| Crystal | Space group | Case | Theory | Remark | Result | experiment |
|---|---|---|---|---|---|---|
| TiIrSi | Pnma | at 10 GPa | DFT (r2SCAN) | - | theoretical energy band gap 0.00 eV | - |
| tetragonal Mn2Pt3 | I4/mmm, no. 139 | - | MACE-MPA-0 (machine-learned potential) | not the ground state | formation enthalpy -0.35 eV/atom | - |
| orthorhombic NiRu5W2 | Amm2, no. 38 | -1% biaxial strain in the (001) plane | MS-B86bl | - | N(E) within ~0.2 eV of E_F 0.609 states/eV per atom | - |
| trigonal C2In2TaTi3 | P3m1, no. 156 | - | LDA (VWN) | - | N(E) within ~0.2 eV of E_F 0.373 states/eV per atom | - |
| ReFe2Si3 | Cmmm | - | PET-OMat-S (machine-learned potential) | - | average volume per atom 14.3 Å³/atom | - |
| rhombohedral Co3Ni | R-3m, no. 166 | -3% biaxial strain in the (0001) plane | OFR2 | - | net spin moment 1.39 μB per atom | - |
| B20 CrSi | - | - | PBEsol+DMFT | - | largest local d moment surviving at long times in the paramagnet 0.592 μB; maximum equal-time d-shell moment 2.021 μB; mass enhancement m*/m 1.585 | - |
| WZ InP | - | - | Vashishta (force field) | - | average volume per atom 25.8 Å³/atom | InP (F-43m): volume = 25.41 Å³/atom (diffraction) |
| orthorhombic Al4CeCo | Cmcm, no. 63 | - | DFT (r2SCAN) | doubtful: it includes the strain energy of another functional's geometry | formation enthalpy -0.48 eV/atom | - |
| rhombohedral Ba4HgPb2 | R-3m, no. 166 | - | DFT (LDA) | - | formation enthalpy -0.64 eV/atom | - |
| tetragonal CoGaNi2 | P4/mmm, no. 123 | -1% biaxial strain in the (001) plane | DFT (r2SCAN) | - | N(E) within ~0.2 eV of E_F 0.571 states/eV per atom; average Fermi velocity 2.924 10⁵ m/s; spin polarization around the Fermi energy -60.99 %; maximum spin magnetic moment on a single atom 1.777 μB; strain-induced change in total energy 1.330 meV/atom; mean in-plane stress (negative in compression) -2.039 GPa | - |
| Lu5HfN6 | C2/m | - | PET-OMat-S (machine-learned potential) | - | average volume per atom 13.0 Å³/atom | - |